Task: estimate the GW (G₀W₀@r2SCAN) result for TiSiO$_{4}$ in I4$_{1}$/a, No. 88 (+4.5% uniaxial strain along [110]).
Answer: calculated band gap 3.91 eV

Q: What does HSE06+D3(BJ) give for C$_{8}$H$_{6}$F$_{3}$NO in P-1, No. 2?
A: The calculated smallest direct gap is 4.751 eV.

Q: What does BEEF-vdW give for LiYbO$_{2}$ in R-3m, No. 166 (remark: 4f levels left out)?
A: The calculated smallest direct gap is 5.082 eV.

Q: What does DFT-HSE06 give for Cd4Hg2SeTe5 in Cm (at 1 GPa)?
A: The calculated band gap is 0.90 eV.

Q: What does DFT-PBEsol give for Ti$_{2}$Rh$_{2}$CoCuAl$_{2}$ in P-4m2, No. 115 (remark: without LO-TO splitting)?
A: The top optical phonon is 357 cm-1.

Task: estimate the DFT-PBEsol result for Pd$_{5}$Hg in C2/m, No. 12 (remark: without LO-TO splitting).
Answer: top optical phonon 213 cm-1

Q: What does DFT-r2SCAN give for MnFeNi4Ga2 in P4/mmm (+3% uniaxial strain along [001], other dimensions held) (remark: doubtful)?
A: The energy relative to the unstrained cell is 6.650 meV/atom.

Task: estimate the EAM (force field) result for Pd$_{4}$AgAu$_{2}$ in C2/c, No. 15.
Answer: volume 15.6 Å³/atom

Q: What does DFT-HSE06 give for Sr$_{2}$SnH$_{8}$ in C2/m, No. 12 (+1% biaxial strain in the (001) plane)?
A: The lattice constant a is 9.981 Å, the lattice constant b is 7.611 Å, the lattice constant c is 4.599 Å, the density is 3.051 g/cm³, the mean distance to the nearest neighbour is 2.054 Å and the shortest distance from H to its first shell of neighbours is 1.781 Å.

Q: What does DFT-r2SCAN give for Sn4S3Te in Cmmm (at 6 GPa)?
A: The lattice constant a is 8.116 Å, the lattice constant b is 11.55 Å, the lattice constant c is 4.108 Å, the density is 6.025 g/cm³, the mean distance to the nearest neighbour is 2.836 Å and the shortest distance from Te to its first shell of neighbours is 2.987 Å.

Task: estimate the HSEsol result for Ta$_{3}$Pb in I-42m, No. 121.
Answer: volume 19.5 Å³/atom

Q: What does HSE03 give for PbGe2Cl6 in C2/m?
A: The calculated band gap is 3.58 eV.

Task: estimate the DFT-PBEsol result for CaCo$_{2}$As$_{2}$ in I4/mmm, No. 139.
Answer: density 6.480 g/cm³, mean distance to the nearest neighbour 2.460 Å, lattice constant a 3.954 Å, lattice constant c 10.09 Å and mean distance from the Ca site to its 16 nearest neighbours 3.155 Å
In the lab, it shows c = 10.273 Å (ThCr2Si2-type collapsed tetragonal, x-ray diffraction).

Task: estimate the DFT-PBEsol result for MgZnO2 in P3m1 (-3% uniaxial strain along [11-20]) (remark: doubtful).
Answer: hole mass (harmonic mean over directions) 0.759 m_e

Q: What does DFT-r2SCAN give for MoMn$_{2}$B$_{4}$ in Immm, No. 71?
A: The energy of formation is -0.45 eV/atom.

Task: estimate the DFT-r2SCAN result for KTlInTiCl6 in R3 (+2% biaxial strain in the (11-20) plane, other dimensions held).
Answer: largest spin moment on one atom 0.876 μB, energy relative to the unstrained cell 1.349 meV/atom and mean in-plane stress, positive in tension 0.613 GPa

Task: estimate the PET-OMat-S (machine-learned potential) result for ordered Mg$_{0.5}$Zn$_{0.5}$La$_{2}$Ag in R-3m, No. 166.
Answer: elastic constant C44 9.85 GPa, Poisson's ratio (Hill average) 0.372, longitudinal speed of sound in a polycrystal 3.089 km/s, transverse speed of sound in a polycrystal 1.393 km/s and elastic Debye temperature 153.0 K

Task: estimate the HSE12s result for ZrVCu$_{2}$Ga$_{4}$ in P4mm, No. 99 (+3% uniaxial strain along [100], other dimensions held).
Answer: density of states within about 0.2 eV of the Fermi level 0.409 states/eV per atom

Q: What does MACE-MPA-0 (machine-learned potential) give for YCdAsO in P4/nmm, No. 129 (remark: without LO-TO splitting)?
A: The top optical phonon is 376 cm-1.

Q: What does MS1 give for NaCl$_{3}$ in R-3m, No. 166 (+1% uniaxial strain along [1-100], other dimensions held) (remark: doubtful)?
A: The hole mass (harmonic mean over directions) is 2.533 m_e.

Q: What does SevenNet-l3i5 (machine-learned potential) give for Tl$_{4}$WO$_{5}$ in I4, No. 79 (remark: doubtful; without LO-TO splitting)?
A: The top optical phonon is 678 cm-1.

Q: What does rev-vdW-DF2 give for ordered NbTe$_{0.25}$S$_{1.75}$ in P3m1, No. 156 (+3.38% shear strain between [11-20] and [0001])?
A: The density of states within about 0.4 eV of the Fermi level is 0.537 states/eV per atom, the energy relative to the unstrained cell is 1.156 meV/atom and the shear stress is 0.543 GPa.

Q: What does DFT-r2SCAN give for Pt$_{4}$CuZn$_{3}$ in I4/mmm, No. 139 (-3% biaxial strain in the (110) plane)?
A: The lattice constant a is 4.025 Å, the lattice constant c is 13.49 Å, the density is 15.84 g/cm³, the mean distance to the nearest neighbour is 2.623 Å, the shortest distance from Pt to its first shell of neighbours is 2.623 Å and the longest distance from Pt to its first shell of neighbours is 2.935 Å.

Task: estimate the vdW-DF-cx result for ordered ZrS$_{1.5}$Se$_{0.25}$Te$_{0.25}$ in P3m1, No. 156.
Answer: calculated band gap 0.00 eV

Q: What does DFT-r2SCAN give for InN in P42/mnm (-1% biaxial strain in the (001) plane)?
A: The volume is 16.2 Å³/atom.
In the lab, unstrained InN (P63mc) shows a volume of 15.39 Å³/atom (diffraction).

Q: What does CHGNet 0.3.0+D3(BJ) (machine-learned potential) give for ordered In$_{0.5}$Ga$_{0.5}$S$_{0.5}$Se$_{0.5}$ in R3m, No. 160 (-1.6% biaxial strain in the (0001) plane)?
A: The energy relative to the unstrained cell is 2.186 meV/atom and the mean in-plane stress, positive in tension is -0.916 GPa.

Q: What does HISS+SOC give for HfNi$_{4}$Cd in F-43m, No. 216?
A: The density of states within about 0.2 eV of the Fermi level is 0.458 states/eV per atom.

Q: What does v2-sregTM give for Ge$_{2}$Si$_{5}$C in P3m1, No. 156?
A: The density of states within about 0.2 eV of the Fermi level is 0.108 states/eV per atom.

Task: estimate the PET-OMAD-S (machine-learned potential) result for Au$_{3}$In$_{3}$S$_{3}$Te$_{2}$Se in Cm, No. 8.
Answer: volume 27.7 Å³/atom

Task: estimate the DFT-r2SCAN result for NbSn in I4/mmm, No. 139.
Answer: volume 22.6 Å³/atom

Task: estimate the PET-OMAD-S (machine-learned potential) result for Cu$_{6}$PbWS$_{8}$ in F-43m, No. 216 (remark: without LO-TO splitting).
Answer: top optical phonon 432 cm-1

Task: estimate the DFT-PBEsol result for Sc3Se2S2 in C2/m (-1% uniaxial strain along [010]).
Answer: volume 21.4 Å³/atom